First-principles data

Mg₂GeO₄ [Fd-3m, #227], Lu-on-Mg substitution (Lu_Mg), 1-in-8 replacement
functional: r2SCAN meta-GGA
substitutional energy: 0.86 eV

YNpSb₂(110) [P4/mmm, #123], 6.1 Å thin film
functional: WC
net magnetization: 0.99 μB per atom

V₆MoAl [Pm-3, #200]
functional: r2SCAN+D3(BJ)-ATM
density of states within about 0.4 eV of the Fermi energy: 0.983 states/eV per atom

Mg2Ge2SbAs2P [C2]
functional: DFT (PBEsol)
polycrystalline P-wave velocity: 4.631 km s⁻¹
S-wave velocity of the polycrystalline material: 2.401 km s⁻¹
Debye temperature derived from elastic moduli: 272.3 K

Mo₂V₂S₃Se₅ [P3m1, #156]
functional: r2SCAN+D3(BJ)
density of states within about 0.4 eV of the Fermi energy: 0.204 states/eV per atom
spin polarization near the Fermi level: -18.07 %
maximum spin magnetic moment on a single atom: 1.084 μ_B

LaZrSbO₆(11-20) [P312, #149], 8.1 Å thin film
functional: r2SCAN+D3(BJ)-ATM
electron affinity (EA): 3.74 eV

chalcopyrite CuAlSe₂
functional: MN12-SX
calculated largest spacing between adjacent energy levels near the Fermi level: 2.418 eV
calculated occupied-unoccupied gap: 2.418 eV
experiment: band gap = 2.65 eV

YInO₃ [P6₃cm, #185], Nb-on-In substitution (Nb_In), 1-in-6 replacement
functional: r2SCAN meta-GGA
substitutional energy: -1.75 eV

La₂Pt₆Zn, thin (0001)-oriented layer, ~12 Å thick, indexed on the ordered crystal's axes, outermost Pt replaced by Ni
functional: HSE06 hybrid DFT
density of states within about 0.2 eV of the Fermi energy: 0.154 states/eV per atom

ZrNbCu₂Si₄ [P4mm, #99]
functional: WC
density of states within about 0.4 eV of the Fermi energy: 0.220 states/eV per atom

D0c Pt₃Al
functional: r2SCAN+rVV10
density of states within about 0.4 eV of the Fermi energy: 0.475 states/eV per atom

Mn₂Co₄AlGe [R-3m, #166], Fe-on-Mn substitution (Fe_Mn), 1-in-8 replacement
functional: SevenNet-0 (machine-learned potential)
substitutional energy: 0.01 eV

Co₇Ge₂Si₂ [P-6m2, #187], neutral Co vacancy defect (Vac_Co) (next to 5 Co, 3 Ge and 3 Si), simulation box of 33 atoms
functional: DFT (PBEsol)
remark: doubtful
net spin magnetization integrated over the cell: 5.554 μ_B

SrIn₂I₄(001) [C2/m, #12], 16.4 Å thin film
functional: r2SCAN meta-GGA
ionisation energy: 5.66 eV

NiSbO2 [C2221], (010) surface, 8.4 Å film
functional: DFT (PBEsol)
net magnetization: 0.14 μB per atom

MgSc₁₄Hf [P4/mmm, #123], neutral Sc vacancy defect (Vac_Sc) (site 1 of 5), simulation box of 32 atoms
functional: HISS
density of states within about 0.4 eV of the Fermi energy: 1.117 states/eV per atom

VIn₇Se₈ [Cm, #8], two widely spaced dopants
functional: r2SCAN0
calculated largest spacing between adjacent energy levels near the Fermi level: 1.933 eV
calculated occupied-unoccupied gap: 1.933 eV
net spin magnetization integrated over the cell: 4 μ_B
maximum spin magnetic moment on a single atom: 2.038 μ_B

PtAgCuAl₉ [P4mm, #99], neutral interstitial C (Cᵢ), relative to the pure elements, supercell of 48 atoms
functional: r2SCAN meta-GGA
remark: doubtful
ΔE_f: 1.22 eV

Ba₂S [P4/nmm, #129]
functional: HISS
density of states within about 0.4 eV of the Fermi energy: 0.627 states/eV per atom

Ba₄Sr₃CaTe₈ [R-3m, #166]
functional: DFT (PBEsol)
formation energy from the elements: -1.74 eV atom⁻¹

HfZr₅In₄ [P4/mmm, #123]
functional: PET-OMat-S (machine-learned potential)
lowest Γ-point phonon frequency excluding acoustic modes (imaginary reported as negative): 41.23 cm^-1

BiRhO3 [Pnma], (001) surface, 10.6 Å film
functional: r2SCAN meta-GGA
remark: doubtful: the cells may differ in a second way, such as a distortion that only some of them made, so their differences needn't come from the stated change
electron affinity (EA): 4.31 eV

Sn₂TiO₄ [P4₂/mbc, #135], Au-on-Sn substitution (Au_Sn), 1-in-8 replacement
functional: DFT (PBEsol)
substitutional energy: 2.51 eV

Pb2RuBiO6, (001) film, about 8 Å thick (on the ordered crystal's own axes), with Sn for the outermost Pb
functional: HSE06 hybrid DFT
maximum spin magnetic moment on a single atom: 1.514 μ_B

Li₂RaGeTe₄ [I-42m, #121]
functional: MS0
hole effective mass (harmonic mean over directions): 0.604 mₑ

CrNiP [Pnma, #62]
functional: DFT (PBEsol)
remark: not the ground state
formation energy from the elements: -0.58 eV atom⁻¹

ScAgSn₂Se₄ [P2/m, #10], neutral Sn vacancy defect (Vac_Sn) (site 1 of 2), simulation box of 32 atoms
functional: r2SCAN meta-GGA
mean outward relaxation of the nearest neighbours around the defect: 0.041 Å
maximum atomic displacement in the host lattice: 0.174 Å

Ba₆PdN [R-3, #148]
functional: HSEsol
density of states within about 0.4 eV of the Fermi energy: 0.794 states/eV per atom

Ag₂Cu₂AlInGa₂Se₄Te₄ [C2, #5]
functional: HSE06 hybrid DFT
formation energy from the elements: -0.51 eV atom⁻¹

Fe₄Ni(10-11) [R-3m, #166], 4.2 Å thin film
functional: r2SCAN+rVV10
net magnetization: 2.52 μB per atom

stannite Cu₂ZnSiTe₄, Nb-on-Zn substitution (Nb_Zn), 1-in-4 replacement
functional: r2SCAN meta-GGA
a: 6.015 Å
c-axis length: 11.89 Å
average nearest-neighbor distance at the 4-coordinate dopant site: 2.710 Å
relative change in volume per atom: 1.178 %

Ti₆CoCu [I4/mmm, #139]
functional: HSE06 hybrid DFT
calculated VBM–CBM gap: 0.00 eV